Al2GaIn2P5 [R3m], uniaxial [1-100] strain of +1.2% by PBEsol (remark: without LO-TO splitting) → ω_max(Γ) 449 cm-1
CaC2-I by PET-OMAD-S (machine-learned potential) → c11 110.1 GPa, c12 29.03 GPa, c13 15.23 GPa, c33 255.6 GPa, c44 -6.62 GPa
TiCsOSe [Pmm2], with the lattice vectors of RbTiOSe by PBEsol → calculated E_g 0.00 eV
GaAl2N3 [Cm], Cm order with 39% unlike pairs by PBEsol → heat of formation -1.22 eV atom⁻¹
MnPt [P4/mmm] by SevenNet-l3i5 (machine-learned potential) (remark: not the ground state) → bulk modulus B_0 197 GPa
CdSnS2, isolated sheet, with the lattice vectors of SnCdSe2 by HSE06@PBE (remark: doubtful) → electron affinity 4.05 eV
InScSe3 [P3m1] by LDA → calculated E_g^dir 1.141 eV
LuScO3 [R-3] by PBE → mean atomic volume 12.9 Å³ per atom
Nb2AlC MAX phase [P63/mmc], +2% biaxial strain in the (11-20) plane by PBEsol → lattice parameter along the a axis 3.127 Å, lattice parameter c 14.12 Å, density ρ 6.348 g/cm3, mean distance to the closest neighbouring atom 2.355 Å, shortest Nb–X distance (X in the first shell) 2.171 Å, d_max from Nb to its first coordination shell 2.195 Å; vs experiment: unstrained Nb2AlC (P63/mmc): a = 3.103, c = 13.83 Å, density = 6.44 g/cm³ (ceramic)
TiZr3N2 [Pm] by LDA → DOS within ~0.4 eV of E_F 0.531 states/eV per atom, total-energy difference E − E(ordered Amm2) 0.000 meV atom⁻¹
BiKO2 [R-3m], under 5 GPa pressure by BLYP → mean atomic volume 17.5 Å³ per atom; vs experiment: BiKO2 (C2/c) at ambient pressure: volume = 18.92 Å³/atom (diffraction)
ZrTi2VN4 [P2/m], ε_biax = -2% in the (010) plane by PET-OMat-S (machine-learned potential) → strain energy 12.95 meV atom⁻¹, mean in-plane stress (negative in compression) -10.55 GPa